DFT results

compound; symmetry; case; method; remark; result; experimental value
orthorhombic CNNb2(100) surface; Imm2; 9.0 Å film; r²SCAN; -; vacuum work function 4.0 eV; -
rhombohedral Bi2GeI2; R-3m; -; DFT-LDA; -; average volume per atom 33 Å^3/atom; -
rhombohedral lithium indium oxide (LiInO2); R-3m; -; PET-OMat-S (machine-learned potential); -; average volume per atom 11 Å^3/atom; -
lonsdaleite silicon(11-20) surface; -; 5.7 Å film, hydrogen-capped; PW91; -; CBM depth below vacuum 3.1 eV; -
CdZnTe2; P3m1; (11-20) surface, 9.0 Å film; HSE06@PBE; -; computed minimum direct band gap 2.407 eV; -
rhombohedral Li2NbO6Ta; R3; Ni dopant on a Li site (site 1 of 2), 1 in 8; GGA-PBEsol; -; "total spin moment per cell 1.001 μ_B; largest single-site spin moment (m_max) 1.072 μ_B"; -
rhombohedral O6RuScSr2; R-3; -; HSE03; -; largest single-site spin moment (m_max) 2.158 μ_B; O6RuScSr2 (P21/c): ordered moment = 1.97 μB (for Ru, 3 K, neutron powder diffraction)
CoFe; -; (010) film, about 12 Å thick ({110} on the underlying cubic axes); GGA-PBE; -; "DOS within ~0.2 eV of E_F 0.913 states/eV per atom; DOS spin polarization near E_F -62.76 %; largest single-site spin moment (m_max) 2.815 μ_B"; -
trigonal NbSSe; P-3m1; -; PBE+D3(BJ); -; "a 3.365 angstrom; lattice constant c 12.17 angstrom"; -
B1 scandium mononitride(001) surface; -; 18.0 Å film; GGA-PBE; doubtful: it includes the strain energy of another functional's geometry; γ_surf 1.2 J m-2; -
GaSb; -; (10-10) film, about 8 Å thick, with P for the outermost Sb; PBE0@PBE; -; computed bandgap energy 1.9 eV; -
MgCdHgTe3; Imm2; -; PET-OMAD-S (machine-learned potential); -; lowest zone-center optical phonon frequency (negative if imaginary) 19.27 1/cm; -
rhombohedral Na2NbO6Ta(11-20) surface; R-3; 11.0 Å film; GGA-PBEsol; -; CBM depth below vacuum 3.7 eV; -
CaF2-type cobalt disilicide; -; Au dopant on a Co site, 1 in 8; GGA-PBEsol; -; DOS within ~0.4 eV of E_F 0.274 states/eV per atom; -
tetragonal Al2NiPt; I4/mmm; -; r²SCAN; -; DOS within ~0.2 eV of E_F 0.397 states/eV per atom; -
ZnAl2O4 spinel; Fd-3m; -; HSE06@PBE; -; "computed widest gap in the density of states around E_F 5.684 eV; computed HOMO-LUMO gap 5.684 eV"; -
PtPb; P63/mmc; (10-10) surface, 15.2 Å film; GGA-PBE; -; γ_surf 0.6 J m-2; -
orthorhombic AlBPSb; Pmm2; neutral B-on-P antisite defect, 32-atom cell; GGA-PBE; -; DOS within ~0.4 eV of E_F 0.159 states/eV per atom; -
rhombohedral scandium aluminate (ScAlO3); R3c; (11-20) surface plane, 7.6 Å film; GGA-PBEsol; -; IP 6.6 eV; -
GeSiO4; P21/c; (010) surface, 4.4 Å film; GGA-PBE; -; γ_surf 0.8 J m-2; -
marcasite-type osmium diphosphide(010) surface; Pnnm; 8.8 Å film; r²SCAN; -; γ_surf 2.0 J m-2; -
cubic indium (In); Im-3m; Pb on a lattice site, 1 in 32; SevenNet-l3i5 (machine-learned potential); -; ΔE_sub 0.0 eV; -
Zn5S4Te; I-4m2; -; Stillinger-Weber (force field); -; elastic stiffness constant C44 23.90 GPa; -
triclinic AgLiNa6S4; P-1; neutral S vacancy defect (next to 1 Ag), 24-atom cell, from the pure elements; GGA-PBEsol; -; E_f 3.3 eV; -
MgHfN2; I-42d; (110) surface, 8.6 Å film; GGA-PBEsol; -; IP 4.0 eV; -
rhombohedral As4Ga3In2P(11-20) surface; R3m; 8.2 Å film; r²SCAN; -; "nearest-neighbor distance averaged over all atoms 2.446 angstrom; z_max − z_min of the slab's atomic positions 7.108 angstrom; smallest interatomic separation 2.319 angstrom"; -
tetragonal Al5As4P(100) surface; I-4m2; 6.0 Å film; GGA-PBEsol; -; "nearest-neighbor distance averaged over all atoms 2.419 angstrom; z_max − z_min of the slab's atomic positions 4.477 angstrom; smallest interatomic separation 2.351 angstrom"; -
monoclinic C2Hf3N3SiZr3; Cm; -; PET-OMAD-S (machine-learned potential); -; average volume per atom 13 Å^3/atom; -
CoAg; P-6m2; -; GGA-PBE; -; "DOS within ~0.2 eV of E_F 1.104 states/eV per atom; average electron speed at the Fermi level 3.134 10⁵ m/s; DOS spin polarization near E_F -73.15 %; largest single-site spin moment (m_max) 1.780 μ_B"; -
Ga4In2SSe3Te2; -; free-standing 2D crystal; revPBE; doubtful: it includes the strain energy of another functional's geometry; enthalpy of mixing from the two-dimensional end members In6Se3Te2S and Ga6Se3Te2S of the same structure type 6.042 meV/atom; -
tetragonal potassium ozonide (KO3); I4/mcm; -; GGA-PBE; doubtful; DOS within ~0.4 eV of E_F 0.662 states/eV per atom; -
monoclinic CdSe2Zn; Cm; -; GLLB-SC; -; computed bandgap energy 1.8 eV; CdSe2Zn (alloy, F-43m): band gap = 2.1 eV (experimental value quoted from Adachi's 2009 compilation)